{"formula": "Cd3HgS4", "sg": "Pm", "xc": "PBEsol", "ΔEf [eV atom⁻¹]": -0.5}
{"formula": "VMo (100)", "sg": "No. 59", "case": "9.2 Å film", "xc": "LDA", "density of states within about 0.2 eV of the Fermi energy [states/eV per atom]": 1.064}
{"formula": "YbMn2Ge2", "sg": "No. 139", "case": "neutral vacancy on the Ge sublattice, 25-atom cell", "xc": "r²SCAN", "remark": "4f moments left out", "density of states within about 0.4 eV of the Fermi energy [states/eV per atom]": 0.585, "spin polarization ratio near the Fermi energy [%]": -21.96, "total spin magnetic moment of the cell [μ_B]": 27.51, "largest atomic spin magnetic moment [μ_B]": 3.266}
{"formula": "InSe2", "sg": "No. 12", "case": "sheet, 2 layers", "xc": "HSE06+D3", "IP [eV]": 6.1}
{"formula": "LaY3Bi2AsTe", "sg": "No. 12", "xc": "MACE-MPA-0 (machine-learned potential)", "ΔEf [eV atom⁻¹]": -1.2}
{"formula": "Sr3Cu2O5 (010)", "sg": "No. 71", "case": "3.9 Å film", "xc": "GAM", "IP [eV]": 3.7}
{"formula": "CdHg4ZnS6", "sg": "Cm", "xc": "r²SCAN+SOC", "me* [m0]": 0.06}
{"formula": "ScTeSe (010)", "sg": "No. 63", "case": "7.2 Å film", "xc": "r²SCAN+rVV10", "surface energy γ [J/m²]": 0.8}
{"formula": "BeAg2SnTe4 (100)", "sg": "No. 121", "case": "15.1 Å film", "xc": "r²SCAN", "CBM depth below vacuum [eV]": 4.5}
{"formula": "Ag2PbMnCl6", "sg": "No. 148", "xc": "PET-OMat-S (machine-learned potential)", "average volume per atom [Å³/atom]": 27}
{"formula": "Ag4Cu5", "sg": "Cm", "case": "Pd substituting for Cu (site 2 of 5), 1 in 20", "xc": "HSEsol", "density of states within about 0.4 eV of the Fermi energy [states/eV per atom]": 0.236}
{"formula": "SrRuGe3", "sg": "No. 194", "case": "neutral vacancy on the Sr sublattice, 30-atom cell", "xc": "optB88-vdW", "density of states within about 0.4 eV of the Fermi energy [states/eV per atom]": 0.470}
{"formula": "ordered Cd0.2Hg0.8S0.2Te0.8 (010)", "sg": "No. 44", "case": "11.3 Å film", "xc": "HSE06", "CBM depth below vacuum [eV]": 4.1}
{"formula": "Y2C (001)", "sg": "No. 227", "case": "10.2 Å film", "lab value": "Y2C (R-3m): work function = 2.9 eV (polycrystal, photoelectron spectroscopy)", "xc": "PBEsol", "electron work function [eV]": 2.9}
{"formula": "Mg15Sb", "sg": "No. 187", "case": "Cu-for-Mg substitution (site 2 of 5), 1 in 45", "xc": "mBEEF", "density of states within about 0.4 eV of the Fermi energy [states/eV per atom]": 0.361}
{"formula": "HfVS4", "sg": "P-3m1", "case": "neutral Hf-on-V antisite, 36-atom cell", "xc": "LDA", "spin polarization ratio near the Fermi energy [%]": 71.91}